Simulation summary

With PET-OMat-S (machine-learned potential), we obtain for CuCrHfSe₄ (P2/m, No. 10) (-2% uniaxial strain along [001]) a mean atomic volume of 20.6 Å³/atom.

With PBEsol, we obtain for silver chromium disulfide (R3̄m, No. 166) a mean atomic volume of 18.5 Å³/atom. When AgCrS2 (R3m) is measured, the volume is 18.11 Å³/atom (diffraction).

With EAM (force field), we obtain for L12 Fe3Ni (Pm-3m) (-3.6% biaxial strain in the (111) plane) a mean atomic volume of 10.0 Å³/atom.

Calculations on TaRuIrCo (Pmmm, No. 47) (-1% biaxial strain in the (100) plane) with PBEsol yield a mean atomic volume of 13.5 Å³/atom.